DFT results

| crystal | space group | system | theory | remark | mean atomic volume [A^3/atom] | observed |
|---|---|---|---|---|---|---|
| δ′-NbN | P6₃/mmc | +0.8% isotropic strain within the (0001) plane | MACE-MPA-0 (machine-learned potential) | - | 11 | unstrained NbN (P63/mmc): volume 10.55 Å³/atom (diffraction) |
| L10 NiFe | - | - | PBEsol | - | 11 | volume 11.49 Å³/atom (diffraction) |
| CsLaNb₂O₇ | P4/mmm | - | PET-MAD-S 1.6 (machine-learned potential) | - | 16 | volume 15.49 Å³/atom (296 K, diffraction) |
| Na₃ScAs₂ | Cmmm | - | PET-MAD-S 1.6 (machine-learned potential) | doubtful: it relaxed to a cell whose proportions differ from the given one's by over 8% | 30 | - |
| Pb2MgMoO6 | Fm-3m | - | MACE-MPA-0 (machine-learned potential) | - | 13 | - |
| CdAl2GeO6 | R3 | - | PBE | - | 10 | - |
| Ag₂InScF₆ | Fm3̄m | - | PBEsol | - | 16 | - |
| SnSeO4 | Pnma | - | MACE-MPA-0 (machine-learned potential) | - | 17 | - |
| TiSn₃O₈ | Immm | - | rigid-ion Morse (force field) | - | 12 | - |
| ordered NbAs₀.₃₇₅P₀.₆₂₅ | Cm | +2% isotropic strain within the (001) plane | PBEsol | - | 17 | - |
| GeSnSSe | Amm2 | at 6 GPa | r2SCAN | - | 21 | - |
| GeZr3O8 | I4/mmm | - | PBE | - | 11 | GeZr3O8 (I-42m): volume 10.91 Å³/atom (diffraction) |
| MgCdSSe | P3m1 | - | PET-OMAD-S (machine-learned potential) | - | 25 | - |
| ordered Si₀.₅Ge₀.₅ | P3m1 | under 2 GPa pressure | Tersoff (force field) | - | 21 | - |
| CuGaSeTe | I212121 | - | LDA | - | 23 | - |
| Ti₃VSi₄ | Pmmm | uniaxially strained by +2.4% along [100] | PBEsol | - | 14 | - |